DFT results

[r2SCAN meta-GGA] LiIr3O6(1 0 3) surface in Pnnm: surface formation energy = 1.54 J/m^2
[r2SCAN+rVV10] Ag2ZnSnS4 in Pm, (010) surface: surface formation energy = 0.53 J/m^2
[r2SCAN meta-GGA] Cs4Zn5W6O25 in R3: formation energy per atom = -2.12 eV atom⁻¹
[HSE06 hybrid DFT] 3R-molybdenum(IV) telluride in R3m: calculated electronic band gap = 1.24 eV; vs experiment: MoTe2 (2H hexagonal, P63/mmc): band gap 0.83 eV